First-principles data

At the HSE06+D3 level, CaAlSiN₃ (Cc, monoclinic) shows a calculated band gap of 4.76 eV. In the lab, CaAlSiN3 (Cmc21) shows an optical gap of 5.3 eV (powder, absorption edge, approximate, diffuse reflection).
At the DFT (r2SCAN) level, Cs₂W₃O₉(TeO₃) (P6₃, hexagonal) shows a lattice constant a of 7.339 Å and a lattice constant c of 12.552 Å. In experiments on Cs2W3O9(TeO3) (P63), a = 7.328, c = 12.408 Å (296 K, diffraction).
At the DFT (PBEsol) level, IrS2 (Pnma) shows a lattice constant a of 19.717 Å, a lattice constant b of 3.575 Å and a lattice constant c of 5.603 Å. Measurements on it find a = 19.791, b = 3.567, c = 5.624 Å (diffraction, on the paper's own axes).
According to RPBE, spinel FeCr₂O₄ has a spin moment of Fe of 3.17 μB and a spin moment of Cr of 2.44 μB.
At the DFT (PBE) level, cubic LaH₂ shows a lattice constant a of 5.661 Å. Experimentally, it has a = 5.663 Å (fluorite).
At the DFT (r2SCAN) level, Ag₂GeS₃ (Cmc2₁, orthorhombic) shows a formation energy of -0.30 eV per atom. As measured, it has a formation enthalpy of -198 kJ/mol, or -0.342 eV/atom (298 K, EMF).
At the revPBE+D3 level, calcite CaCO3 (R-3c) shows a lattice constant a of 5.042 Å and a lattice constant c of 16.992 Å. As measured, it has a = 4.99, c = 17.04 Å (calcite).
According to DFT-LDA, NaCl-type YbS (remark: without LO-TO splitting) has a highest zone-center phonon frequency of 254 cm⁻¹. As measured, it has a zone-centre TO phonon of 199 cm⁻¹ (IR).
At the rVV10 level, rock-salt MnS shows a formation energy of -0.53 eV per atom. In the lab, MnS (Fm-3m) shows a formation enthalpy of -214 kJ/mol (298 K, thermochemical tables).
According to DFT (PBE), Fe₂(SeO₃)₃ (P6₃/m, hexagonal) has a lattice constant a of 8.154 Å and a lattice constant c of 7.493 Å. Experiment gives Fe2(SeO3)3 (P63/m) a = 7.872, c = 7.326 Å (single crystal, single-crystal X-ray diffraction).
According to rev-vdW-DF2, spinel MnCr₂S₄ has a volume of 17.7 Å³ per atom. Experiment gives it a volume of 18.45 Å³/atom (diffraction).
At the BLYP level, Cu₃Mg(OH)₆Cl₂ (P-3m1, trigonal) shows a volume of 11.8 Å³ per atom. As measured, Cu3Mg(OH)6Cl2 (P-3m1) has a volume of 10.88 Å³/atom (293 K, diffraction).
According to r²SCANh, CsCl-type HfRh has a volume of 17.2 Å³ per atom. When HfRh (Pm-3m) is measured, the volume is 16.80 Å³/atom (diffraction).
According to rev-vdW-DF2, Heusler Cu₂NiSn has a lattice constant a of 6.040 Å. In the lab, it shows a = 5.984 Å (D0_3).
At the DD-r²SCANH with spin-orbit coupling level, LaCuOS (P4/nmm, tetragonal) (on the r2SCAN structure) shows a calculated least direct gap of 3.08 eV. Measurements on it find a band gap of 3.14 eV (tetragonal layered LaCuOS-type, powder, optical absorption edge).
According to vdW-DF-cx, CaSnO3 (Pnma) has a lattice constant a of 5.698 Å, a lattice constant b of 7.899 Å and a lattice constant c of 5.513 Å. Experimentally, it has a = 3.92 Å (perovskite, on the paper's own axes).
At the LAK level, rock-salt HfC (Fm-3m, cubic) shows a bulk modulus of 249 GPa. In experiments on it, the bulk modulus is 241 GPa (298 K).
At the HSEsol level, cubic SrF2 (Fm-3m) shows a TO phonon at Γ of 221 cm⁻¹. Measurements on it find a zone-centre TO phonon of 219 cm⁻¹ (fluorite, F1u mode, infrared).
According to optB86b-vdW, monazite NdPO₄ has an elastic constant C33 of 202 GPa, an elastic constant C44 of 55.9 GPa and an elastic constant C66 of 52.4 GPa.
According to DFT (r2SCAN), K3YF6 (P21/c) (remark: the highest of several in any direction) has a LO phonon at Γ of 472 cm⁻¹.
According to CAM-B3LYP, huanzalaite (MgWO₄) (on the r2SCAN structure) has a calculated least direct gap of 8.06 eV. As measured, it has a band gap of 4.06 eV (wolframite, direct, optical absorption).
At the HSE06+D3 level, cubic ZnTe shows a bulk modulus of 54 GPa. As measured, it has a bulk modulus of 51 GPa (cubic ZnS type, mean cation polyhedral modulus, equals crystal's by symmetry).
At the r²SCANh level, zinc-blende BP shows a static dielectric constant of 8.5. Experiment gives it a static permittivity of 11.
According to PBE0, PdSe (P42/mbc) has a calculated least direct gap of 1.58 eV.